Crystal, Space group, System, Theory, Remark, ω_max(Γ) [1/cm], experiment
In₃ScBN₅, "R3m, rhombohedral", -, GGA-PBEsol, without LO-TO splitting, 1156, -
Tl₂PdBr₆, "Fm3̄m, cubic", -, BLYP, without LO-TO splitting, 223, -
Pb2SSe2Te, P3m1, -, LDA, doubtful: this method may have relaxed the cell to another structure than the given one; without LO-TO splitting, 231, -
SnYCu, "P6₃mc, hexagonal", -, PET-OMAD-S (machine-learned potential), without LO-TO splitting, 191, -
ZrCd₂O₄, "Pbam, orthorhombic", -, GGA-PBEsol, without LO-TO splitting, 633, -
Al₂Ga₅SbAs₆, "R3m, rhombohedral", "ε_[112̄0] = +2%, uniaxial", r²SCAN, without LO-TO splitting, 376, -
Ru₂MnNb, "P4/mmm, tetragonal", -, HSE06, without LO-TO splitting, 275, -
STO, "P2₁/m, monoclinic", -, GGA-PBEsol, without LO-TO splitting, 833, "SrTiO3 (cubic perovskite, Pm-3m): highest zone-centre phonon = 546 cm⁻¹ (earlier experimental reports)"
AlAgSiSe₄, "I4̄, tetragonal", -, GGA-PBEsol, without LO-TO splitting, 414, -
ScAgCuIn, F-43m, "+2% biaxial strain in the (001) plane, other dimensions held", HSE06, without LO-TO splitting, 200, -
SnCdNa₂O₄, "I4̄, tetragonal", -, MACE-MPA-0 (machine-learned potential), without LO-TO splitting, 603, -
CH₃Cl, "Cmc2₁, orthorhombic", -, HSE06+D3, without LO-TO splitting, 3192, -
Ag₃LiY₂Ba₂, "I4mm, tetragonal", "ε_[001] = -0.5%, uniaxial", GGA-PBEsol, without LO-TO splitting, 297, -
Ni2AgGe, P4/mmm, -, HSE06, doubtful: it relaxed to a cell whose proportions differ from the given one's by over 8%; without LO-TO splitting, 271, -
HgSr₂O₃, "I4/mmm, tetragonal", -, SevenNet-l3i5+D3(BJ) (machine-learned potential), without LO-TO splitting, 419, -
Ga₂Mg₂Se₅, "P3̄m1, trigonal", -, PET-MAD-S 1.6+D3(BJ) (machine-learned potential), without LO-TO splitting, 344, -